Simulation summary

When thenardite (Na2SO4) [Fddd] is calculated with MACE-MPA-0 (machine-learned potential), the cell volume per atom is 13 Å3/atom. In the lab, it shows a volume of 12.67 Å³/atom (diffraction).
When hexagonal La2O3 (0001) (18.1-Å-thick slab) is calculated with HSE06@PBE, the valence band maximum below the vacuum level is 6.6 eV.
We ran DFT (PBE) on HfZrTi2O8 [P-4m2] and found that its cell volume per atom is 11 Å3/atom.
We ran DFT (PBE) on a (001) film of ScN (about 9 Å thick, with Al for the outermost Sc) and found that its mean nearest-neighbour distance is 2.067 angstrom, its thickness excluding van der Waals radii is 6.582 angstrom and its nearest-neighbour separation between a substitutional atom and the host film is 1.990 angstrom.
We ran DFT (PBE) on ordered PbTe0.5S0.5 (11-20) [R-3m] (8.9-Å-thick slab) and found that its surface energy γ is 0.2 J m⁻².
We ran r²SCAN+rVV10 on Al2Cu (11-20) [P-3m1] (7.1-Å-thick slab) and found that its WF is 4.4 eV.
We ran DFT (PBE) on the (0001) surface of hcp Tc [P63/mmc] (17.6 Å film) and found that its mean nearest-neighbour distance is 2.619 angstrom, its vertical distance between the film's topmost and bottommost nuclei is 15.27 angstrom and its smallest interatomic separation is 2.590 angstrom.
We ran DFT (PBEsol) on YScGa2O6 [R3] and found that its E_form is -2.7 eV per atom.
When Ta4Cr3WN8 [P-6m2] is calculated with DFT (PBEsol), the computed electronic band gap is 0.0 eV.
When a neutral Ga-site vacancy (site 2 of 3) in ScGa3O6 [Cm] (30-atom supercell, elemental reference states) is calculated with DFT (PBEsol), the defect formation energy is 8.9 eV.
When La3Sn7 [Cmmm] is calculated with DFT-LDA, the cell volume per atom is 27 Å3/atom. In experiments on it, the volume is 28.15 Å³/atom (293 K, diffraction).
When ordered In0.25Al0.75N (11-20) [P3m1] (8.0-Å-thick slab) is calculated with DFT (PBEsol), the electron affinity (EA) is 4.0 eV.
We ran HSE03 on the (100) surface of ZrTiO4 [Pmn21] (7.8 Å film) and found that its computed electronic band gap is 5.3 eV. In the lab, bulk ZrTiO4 (alloy, Pbcn) shows a band gap of 3.65 eV (diffuse reflectance at room temperature).
We ran DFT-LDA on InAl2BP4 (11-20) [P3m1] (9.4-Å-thick slab) and found that its valence band maximum below the vacuum level is 5.2 eV.
When a neutral O vacancy (3-fold site) in ZrO2 [Pca21] (24-atom cell) is calculated with HSE06@PBE, the computed width of the largest electronic gap close to EF is 3.666 eV and the computed gap between the highest occupied and lowest unoccupied levels is 1.748 eV. In experiments on undoped ZrO2 (phase not stated), the band gap is 5.6 eV.
We ran DFT (PBEsol) on Li3InGa (11-20) [R3m] (9.2-Å-thick slab) (remark: doubtful) and found that its density of electronic states g(E) within roughly 0.2 eV on either side of the Fermi level is 0.305 states/eV per atom.
We ran LAK on a Cl dopant on an O site (next to 1 Cu) in ordered CuIn0.5Ga0.5O2 [P-3m1] (dopant: Cl, 25%) and found that its computed gap between the highest occupied and lowest unoccupied levels is 0.000 eV.
We ran RPBE+U on a Sb dopant on a Zn site (next to 1 Se and 3 Te) in ordered ZnSe0.5Te0.5 [R3m] (substituted fraction x = 1/14) and found that its M_tot per cell is 0.926 μ_B and its largest local magnetic moment (spin contribution) is 0.195 μ_B.
When Mo6IrCu [P4/mmm] is calculated with r2SCAN meta-GGA, the E_form is 0.1 eV per atom.
We ran DFT (PBEsol) on a 2D slab of GePtS2Se2 [P2/m] (thickness of 2 layers) and found that its valence band maximum below the vacuum level is 5.7 eV.
We ran AM05 on the (010) surface of SnGe4Si [Imm2] (6.2 Å film, hydrogen-capped) and found that its computed electronic band gap is 1.0 eV.
We ran r2SCAN meta-GGA on a Sb dopant on a Ge site in CaSiGe [R3m] (dopant: Sb, 6.25%) and found that its density of electronic states g(E) within roughly 0.4 eV on either side of the Fermi level is 0.258 states/eV per atom.
We ran LDA+SOC on In2AlAsSb2 [P3m1] and found that its density of electronic states g(E) within roughly 0.4 eV on either side of the Fermi level is 0.070 states/eV per atom.
When a neutral H-site vacancy in Fe3AlH [Pm-3m] (40-atom host supercell) is calculated with DFT (PBEsol), the density of electronic states g(E) within roughly 0.4 eV on either side of the Fermi level is 0.749 states/eV per atom, the spin polarization around the Fermi energy is -61.56 %, the M_tot per cell is 49.56 μ_B and the largest local magnetic moment (spin contribution) is 2.172 μ_B.